| compound | space group | system | theory | remark | result | experimental value |
|---|---|---|---|---|---|---|
| Mo4 Ta1 Ti1 | Cmmm, no. 65 | - | EAM (force field) | - | compression modulus 221 GPa | - |
| nickel tetrafluoride (NiF4) | P-1, no. 2 | Cl incorporated on the F sublattice (3-fold site), on 1 of 28 sublattice sites | N12 | - | net spin magnetic moment per cell 14 μ_B; maximum spin magnetic moment on a single atom 1.628 μ_B | - |
| Cs2CaI4 | I4/mmm | (100) surface, 15.1 Å film | PBEsol | - | valence band maximum below the vacuum level 5.46 eV | - |
| purple plague (AuAl2) | Fm-3m | Hf substituting for Au, 12.5% Hf | HSE06 | doubtful: the k-mesh, or the interpolation on it, may be too coarse | average DOS within approximately ±0.4 eV of the Fermi level 0.266 states/eV per atom | - |
| Mo6 Ta1 V1 | P4/mmm, no. 123 | neutral vanadium-on-Mo antisite defect (site 1 of 3), calculated in a cell of 32 atoms | r2SCAN | - | average displacement of first-nearest-neighbor atoms away from the defect site -0.010 Å; displacement d_max of the most displaced host atom 0.016 Å | - |
| Au3 Ba2 Ga4 In1 | P-4m2, no. 115 | neutral Ga-on-Au antisite defect (5-fold site), calculated in a cell of 30 atoms | BEEF-vdW | - | average DOS within approximately ±0.4 eV of the Fermi level 0.487 states/eV per atom | - |
| Mg4 Nb1 Rh5 (101) | P4/mmm, no. 123 | d_slab = 12.2 Å | r2SCAN+D3(BJ) | - | surface energy γ 2.43 J/m^2 | - |
| Ba3 Ca1 O6 Pd2 | C2, no. 5 | - | PBEsol | doubtful | hole effective mass (harmonic mean over directions) 1.972 m_e | - |
| AuAl | P4/nmm | (001) surface, 21.0 Å film | HSE06 | - | average DOS within approximately ±0.2 eV of the Fermi level 0.220 states/eV per atom | - |
| CsAlTe2 | C2/c | - | HSE06 | - | compression modulus 10 GPa | - |
| Y4NbN5 | I4 | - | PBEsol | - | compression modulus 168 GPa | - |
| Ga1 N2 P1 Zr4 (11-20) | P-6m2, no. 187 | d_slab = 5.0 Å | PET-OMat-S (machine-learned potential) | - | surface energy γ 1.67 J/m^2 | - |
| As2 Ba1 Sc2 (100) | I4/mmm, no. 139 | d_slab = 8.8 Å | PET-OMat-S (machine-learned potential) | - | surface energy γ 0.80 J/m^2 | - |
| As2 Ga6 P3 Sb1 | Cm, no. 8 | Ge incorporated on the As sublattice (site 2 of 2), on 1 of 6 sublattice sites | PBEsol | - | substitution energy 0.92 eV | - |
| B2 C1 Pt2 Th1 (100) | I4/mmm, no. 139 | d_slab = 3.8 Å | HSE06 | - | work function φ 4.36 eV | - |
| CaCl2-type platinum(IV) oxide | - | - | r2SCAN | - | unit-cell parameter a 4.510 Å; cell length b 4.531 Å; cell length c 3.146 Å; mass per unit volume 11.73 g/cm3; avg. NN distance rNN 2.004 Å; shortest interatomic contact 2.004 Å | a = 4.484, b = 4.539, c = 3.136 Å (experimental value quoted from Range et al. 1987, on the paper's own axes); PtO2 (phase not stated): density 10200 kg/m³ (298 K) |